Calculated properties

Measurements on undoped Cu3V2O8 (P-1) find a band gap of 2.18 eV (powder, diffuse reflectance). At the r2SCAN level, a Br substitutional on O (Br_O) (site 2 of 4) in mcbirneyite (Cu3V2O8) (1 in 16) shows a calculated largest eigenvalue gap in the neighborhood of the Fermi level of 0.487 eV and a calculated energy of the lowest unoccupied state relative to the highest occupied state of 0.000 eV.

At the r2SCAN+rVV10 level, a sheet of SnGeSTe [Pm] (2 layers) shows an electron effective mass m* of 0.19 m₀.

At the PBEsol level, an Ag substitutional on Pd (AgPd) (5-fold site) in La2Pd3ZnSn4 [No. 21] (1 in 9) shows an a of 6.341 Å, a cell length b of 6.359 Å, a c of 11.07 Å, an avg. dopant–NN distance (5 neighbors) of 2.768 Å and a change in cell volume per atom of 0.632 %.

At the r2SCAN level, Mn2CoZn [No. 99] shows a calculated Eg of 0.00 eV.

At the r2SCAN+D3(BJ)-ATM level, a two-dimensional structure of SnAu2F8 [No. 2] (1 layer) shows a calculated Eg of 2.06 eV.

According to WC, Nb4CoAs(101) [No. 124] (7.8 Å film) (remark: doubtful: it includes the strain energy of another functional's geometry) has a surface energy σ of 2.31 J/m^2.

According to LDA, a neutral C interstitial in Ti3Al2 [R-3m] (35-atom cell) has a N(E) within ~0.4 eV of EF of 0.967 states/eV per atom, an electron spin polarization in an energy window around EF of -0.10 %, a M_tot per cell of 5.055 μB and a highest spin moment of any atom of 0.567 μB.

According to r2SCAN, the (11-20) surface of Zr4InC2S [P-6m2] (6.7 Å film) has a N(E) within ~0.2 eV of EF of 0.546 states/eV per atom.

At the TM level, MgIrGe(100) [No. 129] (8.2 Å film) shows a N(E) within ~0.2 eV of EF of 0.436 states/eV per atom.

According to EV93, a thin (100)-oriented layer of CaRuSn (about 9 Å thick (on the ordered crystal's own axes), with Sr for the outermost Ca) has an E_vac − EF of 2.78 eV.

According to revPBE0, ordered Mg0.5Hg0.5O [No. 166] has a bulk modulus of 96 GPa.

According to LDA, FeSN [No. 31] (remark: doubtful: it includes the strain energy of another functional's geometry) has a formation enthalpy of -0.47 eV atom⁻¹.

At the r2SCAN level, a Bi substitutional on Se (BiSe) in ordered Cd0.25Hg0.75Se [No. 121] (1 in 16) shows an a of 6.173 Å, a c of 12.55 Å, an avg. dopant–NN distance (4 neighbors) of 2.836 Å and a change in cell volume per atom of 1.562 %.

According to r2SCAN+rVV10, a two-dimensional structure of CoS2O6F2 [No. 147] (2 layers) has a directionally averaged hole effective mass (harmonic mean) of 5.391 m₀ and a highest spin moment of any atom of 2.687 μB.

According to r2SCAN, the (10-10) surface of Ba3MnSb2O6 [P-3m1] (10.0 Å film) has an electron affinity of 2.19 eV.

According to PBEsol, a Ga substitutional on Mg (GaMg) (site 1 of 4) in Mg9In2Al [No. 123] (1 in 36) has a N(E) within ~0.4 eV of EF of 0.401 states/eV per atom.

According to LDA, a neutral La interstitial in La2Co2Si [R-3m] (35-atom cell, from the pure elements) (remark: doubtful: it includes the strain energy of another functional's geometry) has a formation enthalpy of 0.98 eV.

At the PBEsol level, a neutral H interstitial (H_i) in ordered In0.375Ga0.625N [No. 8] (32-atom cell, from the pure elements) shows a formation enthalpy of 1.51 eV.

At the PBEsol+DMFT level, a neutral W vacancy (site 5 of 5) in W5CrN6 [P3m1] (48-atom cell) shows a largest screened d-shell local moment in the paramagnetic phase of 1.710 μB and a maximum instantaneous local moment of a d shell of 2.416 μB.

According to HSE06, Y2ZnSiN4 [No. 6] has a calculated Eg of 2.40 eV.

According to rev-vdW-DF2, GeSnS2Te2 [No. 12] has an a of 6.485 Å, a cell length b of 3.750 Å, a c of 12.63 Å, a ρ of 5.522 g/cc, a mean nearest-neighbour (NN) spacing of 2.717 Å and an average distance from Ge to its 6 nearest neighbors of 2.818 Å.

According to HISS, a sheet of MgBi2Te4 [R-3m] (1 layer) has an electron affinity of 3.86 eV.

At the AM05 level, neutral antisite In on the Bi sublattice (InBi) in In9SnBi2 [No. 123] (24-atom cell) (remark: doubtful: the cells may differ in a second way, such as a distortion that only some of them made, so their differences needn't come from the stated change) shows a N(E) within ~0.4 eV of EF of 0.466 states/eV per atom.

At the vdW-DF level, TiWCu(100) [No. 129] (6.3 Å film) shows a N(E) within ~0.2 eV of EF of 1.063 states/eV per atom.